{"formula": "tetragonal FLuS", "sg": "P4/nmm, No. 129", "xc": "GAM", "average volume per atom [Å^3/atom]": 16.2, "experimental value": "FLuS (R-3m): volume = 18.72 Å³/atom (diffraction)"}
{"formula": "monoclinic ordered Ga₀.₅Al₀.₅P", "sg": "P2/m, No. 10", "xc": "PET-OMAD-S (machine-learned potential)", "average volume per atom [Å^3/atom]": 20.6}
{"formula": "cubic AgCaInZn", "sg": "F4̄3m, No. 216", "xc": "r²SCAN+SOC", "average volume per atom [Å^3/atom]": 20.8}
{"formula": "orthorhombic PdPt₃", "sg": "Cmmm, No. 65", "xc": "AM05", "average volume per atom [Å^3/atom]": 14.7}